Simulation summary

Compound	Space group	experimental value	Method	Result
tetragonal Al<sub>4</sub>FeMn	P4/mmm	-	DFT-r2SCAN	average volume per atom 13 Å³ per atom
Y3NiIn3Sn2	P-62m	-	DFT-r2SCAN	average Bader volume of Y 17.5 Å³; average Bader volume of Ni 18.6 Å³; average Bader volume of In 25.0 Å³; average Bader volume of Sn 34.2 Å³
Zr2CuGa2	P4/mbm	-	DFT-r2SCAN	Fermi-level density of states 0.39 per eV per atom
trigonal IrInCaO<sub>6</sub>	P-31c	-	DFT-r2SCAN	magnetization 0.19 T; spin polarization P at the Fermi energy 96 %
orthorhombic cesium tetrachloromercurate (Cs<sub>2</sub>HgCl<sub>4</sub>)	Pnma	volume = 35.14 Å³/atom (diffraction)	r2SCAN+rVV10	average volume per atom 34 Å³ per atom
tetragonal Zn<sub>3</sub>MgSr<sub>2</sub>Si<sub>4</sub>	P-4m2	-	DFT-r2SCAN	intensity reflection coefficient at 450 nm 52 %; intensity reflection coefficient at 550 nm 44 %; intensity reflection coefficient at 633 nm 44 %; intensity reflection coefficient at 650 nm 44 %
tetragonal WCs<sub>2</sub>OF<sub>5</sub>	I4mm	-	r2SCAN+U	W local moment 0.36 μB; O local moment -0.06 μB
monoclinic Pt<sub>6</sub>RhMo	C2/m	-	DFT-r2SCAN	imaginary dielectric function ε<sub>2</sub> (interband only) at 3 eV 19; imaginary dielectric function ε<sub>2</sub> (interband only) at 5 eV 5.5
CeU2S5	Pna21	-	DFT-r2SCAN	average Ce Bader charge 1.87 e; average U Bader charge 2.04 e; average S Bader charge -1.19 e
monoclinic Sr<sub>2</sub>K<sub>2</sub>TeO<sub>6</sub>	C2/m	-	DFT-r2SCAN	effective mass of holes in the b direction 3.6 m_e; hole effective mass m<sub>h</sub>* at 5° from [100] 5.8 m_e; m<sub>h</sub>* (5° from c*) 14 m_e
orthorhombic InRuLa<sub>2</sub>	Amm2	-	DFT-r2SCAN	intensity reflection coefficient at 450 nm 55 %; intensity reflection coefficient at 550 nm 58 %; intensity reflection coefficient at 633 nm 57 %; intensity reflection coefficient at 650 nm 57 %
orthorhombic GaIn<sub>2</sub>Au<sub>4</sub>	Cmcm	-	DFT-r2SCAN	average Bader volume of Au 23.9 Å³; average Bader volume of In 19.8 Å³; average Bader volume of Ga 20.0 Å³
tetragonal AuCoY<sub>2</sub>C	P4/mmm	-	DFT-r2SCAN	Y 4d electron count per atom (filled states) 2.1; E<sub>F</sub>-referenced center of mass of the occupied Y 4d partial DOS -2.73 eV; Co 3d electron count per atom (filled states) 7.7; E<sub>F</sub>-referenced center of mass of the occupied Co 3d partial DOS -2.37 eV; Au 5d electron count per atom (filled states) 9.6; E<sub>F</sub>-referenced center of mass of the occupied Au 5d partial DOS -5.03 eV
ScIn	P4/mmm	-	DFT-r2SCAN	nearest-neighbour Sc–In distance 3.14 Å
tetragonal InLa<sub>5</sub>S<sub>4</sub>	I4/m	-	r2SCAN+rVV10	intensity reflection coefficient at 450 nm 30 %; intensity reflection coefficient at 550 nm 35 %; intensity reflection coefficient at 633 nm 40 %; intensity reflection coefficient at 650 nm 41 %
TbRh3C	Pm-3m, no. 221	-	DFT-r2SCAN	E<sub>f</sub> -0.6 eV atom⁻¹